First-principles data

K₂PbI₄ (Imma, orthorhombic)
functional: r2SCAN
theoretical lowest direct bandgap: 1.375 eV

NaAgTlPO4 (I-4), on the lattice of KNaTlPO4
functional: HSE06
theoretical lowest direct bandgap: 3.981 eV
hole effective mass (harmonic mean over directions): 1.933 m0

BaO₆Br₂ (C2/c, monoclinic)
functional: PBE0
theoretical lowest direct bandgap: 6.975 eV

C22H10Cl4N2 (P-1), at 1.5 GPa
functional: sX-LDA
theoretical lowest direct bandgap: 1.651 eV

Al₂GeSe (I4̄2d, tetragonal), -1.6% isotropic strain within the (001) plane
functional: DD-r2SCANH
theoretical lowest direct bandgap: 2.150 eV

4H-germanium carbide, uniaxial [0001] strain of -3%
functional: RS-DDH
theoretical lowest direct bandgap: 3.755 eV

AgLi₂AsTe₄ (I4̄2m, tetragonal), at the lattice parameters of AgCu₂AsTe₄
functional: SG4
remark: doubtful: the gap is so narrow that the bands may be crossed or inverted
theoretical lowest direct bandgap: 0.274 eV

lanthanum lutetium oxide (Pm3̄m, cubic)
functional: PBE0@PBE
theoretical lowest direct bandgap: 4.994 eV
experimental value: LaLuO3 (Pnma): optical gap 5.6 eV (at an unstated temperature, on a single crystal)

SeOCl₂ (P2₁/m, monoclinic), pressurized to 2 GPa
functional: HSE06+D3(BJ)
theoretical lowest direct bandgap: 4.181 eV
median energy of optical excitations: 6.979 eV

Ga2Y3N5 (C2/m)
functional: HSE06
theoretical lowest direct bandgap: 2.877 eV

GaAl₄N₅ (I4̄, tetragonal), uniaxial [110] strain of +3%
functional: GW (G0W0@r2SCAN)
theoretical lowest direct bandgap: 5.163 eV

arsenic selenide (C2/m, monoclinic), pressurized to 1.5 GPa
functional: GLLB-SC
theoretical lowest direct bandgap: 1.086 eV
experimental value: As2Se3 (phase not stated) at ambient pressure: smallest direct gap 2.0 eV (single crystal, 300 K, optical absorption)

CN (Pnnm, orthorhombic)
functional: HSE06
theoretical lowest direct bandgap: 6.127 eV
hole effective mass (harmonic mean over directions): 0.596 m0

NaBe4P3 (R-3m)
functional: SCAN+rVV10
theoretical lowest direct bandgap: 2.353 eV

Zr₂SnS₃Se₃ (P3m1, trigonal)
functional: TASK
theoretical lowest direct bandgap: 1.628 eV

ZrSnSi₂O₈ (I4̄, tetragonal), -3% isotropic strain within the (001) plane
functional: r2SCAN
theoretical lowest direct bandgap: 4.011 eV